DFT results

DFT-LDA gives cubic CsTlCl3 [Fm-3m] (-1.5% uniaxial strain along [111]) a cell length a of 10.81 Å, a ρ of 4.671 g/cm3, an average nearest-neighbor distance ⟨dNN⟩ of 2.838 Å, a shortest Cs nearest-neighbour distance of 3.759 Å, a first-shell Cs bond distance (max.) of 3.851 Å and an average transverse strain of 0.677 %.
DFT (PBEsol) predicts that BiSbTe4 [P-6m2] has a cell length a of 4.074 Å, a lattice parameter c of 12.97 Å, a ρ of 7.496 g/cm3 and an average nearest-neighbor distance ⟨dNN⟩ of 3.109 Å.
DFT (PBEsol) predicts that zinc-blende aluminum monophosphide has a cell length a of 5.469 Å, a ρ of 2.353 g/cm3, an average nearest-neighbor distance ⟨dNN⟩ of 2.368 Å, a shortest Al nearest-neighbour distance of 2.368 Å and a first-shell Al bond distance (max.) of 2.368 Å. Experiment gives it a = 5.451 Å (cubic) and a density of 2.4 g/cm³ (cubic, 300 K).
DFT (PBEsol) predicts that TaWO5 [Amm2] ((100) plane strained biaxially by +4.5%) has a cell length a of 3.788 Å, a unit-cell edge length b of 3.991 Å, a lattice parameter c of 13.51 Å, a ρ of 7.232 g/cm3, an average nearest-neighbor distance ⟨dNN⟩ of 1.929 Å and a shortest O nearest-neighbour distance of 1.843 Å.
r2SCAN meta-GGA predicts that Cs2ZnBr4 [Pnma] has a cell length a of 10.30 Å, a unit-cell edge length b of 7.745 Å, a lattice parameter c of 13.54 Å, a ρ of 4.001 g/cm3, an average nearest-neighbor distance ⟨dNN⟩ of 2.777 Å and a shortest Zn nearest-neighbour distance of 2.403 Å. In the lab, it shows a = 10.196, b = 7.77, c = 13.517 Å (diffraction, on the paper's own axes).
DFT (PBE) gives Zn2SSe [P3m1] (-0.5% biaxial strain in the (0001) plane) a cell length a of 3.926 Å, a lattice parameter c of 6.498 Å, a ρ of 4.629 g/cm3, an average nearest-neighbor distance ⟨dNN⟩ of 2.386 Å, a shortest Se nearest-neighbour distance of 2.443 Å and a first-shell Se bond distance (max.) of 2.485 Å.
DFT (PBEsol) gives GaAlNP [P3m1] (ε_[11-20] = -1.2%, uniaxial) a cell length a of 3.507 Å, a lattice parameter c of 5.823 Å, a ρ of 3.829 g/cm3, an average nearest-neighbor distance ⟨dNN⟩ of 2.030 Å, a shortest Ga nearest-neighbour distance of 2.084 Å and a first-shell Ga bond distance (max.) of 2.337 Å.
rev-vdW-DF2 gives ScGe2SbTe5 [P3m1] ((0001) plane strained biaxially by +1.5%) a cell length a of 4.278 Å, a lattice parameter c of 16.85 Å, a ρ of 5.907 g/cm3, an average nearest-neighbor distance ⟨dNN⟩ of 2.947 Å, a shortest Te nearest-neighbour distance of 2.900 Å and a first-shell Te bond distance (max.) of 3.269 Å.
DFT (PBE) gives Zn5S3SeTe [R3m] ((0001) plane strained biaxially by -1.2%) a cell length a of 3.948 Å, a lattice parameter c of 49.44 Å, a ρ of 4.699 g/cm3, an average nearest-neighbor distance ⟨dNN⟩ of 2.393 Å, a shortest Zn nearest-neighbour distance of 2.335 Å and a first-shell Zn bond distance (max.) of 2.658 Å.
DFT (PBE) predicts that Zn2SnGeO6 [R3] ((0001) plane strained biaxially by +1.5%) has a cell length a of 5.293 Å, a lattice parameter c of 13.59 Å, a ρ of 6.315 g/cm3, an average nearest-neighbor distance ⟨dNN⟩ of 1.979 Å, a shortest Zn nearest-neighbour distance of 2.018 Å and a first-shell Zn bond distance (max.) of 2.039 Å.
DFT (PBE) gives ordered Mg0.5Cd0.5S [R3m] a cell length a of 4.108 Å, a lattice parameter c of 20.07 Å, a ρ of 3.412 g/cm3 and an average nearest-neighbor distance ⟨dNN⟩ of 2.489 Å.
DFT (PBEsol) predicts that ordered Hf0.5Zr0.5N [P-6m2] ((0001) plane strained biaxially by -3.6%) has a cell length a of 3.029 Å, a lattice parameter c of 5.526 Å, a ρ of 11.26 g/cm3, an average nearest-neighbor distance ⟨dNN⟩ of 2.221 Å, a shortest Hf nearest-neighbour distance of 2.213 Å and a first-shell Hf bond distance (max.) of 2.213 Å.
r2SCAN meta-GGA gives orthorhombic ZnSiN2 [Pna21] (+0.8% biaxial strain in the (010) plane) a cell length a of 5.279 Å, a unit-cell edge length b of 6.223 Å, a lattice parameter c of 5.065 Å, a ρ of 4.849 g/cm3, an average nearest-neighbor distance ⟨dNN⟩ of 1.816 Å and a shortest Si nearest-neighbour distance of 1.738 Å. When ZnSiN2 (Pna21) is measured, a = 5.246, b = 6.28, c = 5.022 Å (powder XRD, on the paper's own axes).
DFT (PBEsol) predicts that TlGaPAs [P3m1] (ε_[0001] = +2%, uniaxial) has a cell length a of 4.077 Å, a lattice parameter c of 6.971 Å, a ρ of 6.288 g/cm3, an average nearest-neighbor distance ⟨dNN⟩ of 2.504 Å, a shortest P nearest-neighbour distance of 2.460 Å and a first-shell P bond distance (max.) of 2.617 Å.
DFT (PBEsol) gives ordered In0.75Ga0.25N [P3m1] a cell length a of 3.448 Å, a lattice parameter c of 22.48 Å, a ρ of 6.747 g/cm3, an average nearest-neighbor distance ⟨dNN⟩ of 2.072 Å, a shortest Ga nearest-neighbour distance of 1.928 Å and a first-shell Ga bond distance (max.) of 2.066 Å.
DFT (PBEsol) predicts that Co4HfZrSi4 [C2/m] ((001) plane strained biaxially by -2.4%) has a cell length a of 10.02 Å, a unit-cell edge length b of 3.616 Å, a lattice parameter c of 7.521 Å, a ρ of 8.034 g/cm3, an average nearest-neighbor distance ⟨dNN⟩ of 2.316 Å and a shortest Hf nearest-neighbour distance of 2.821 Å.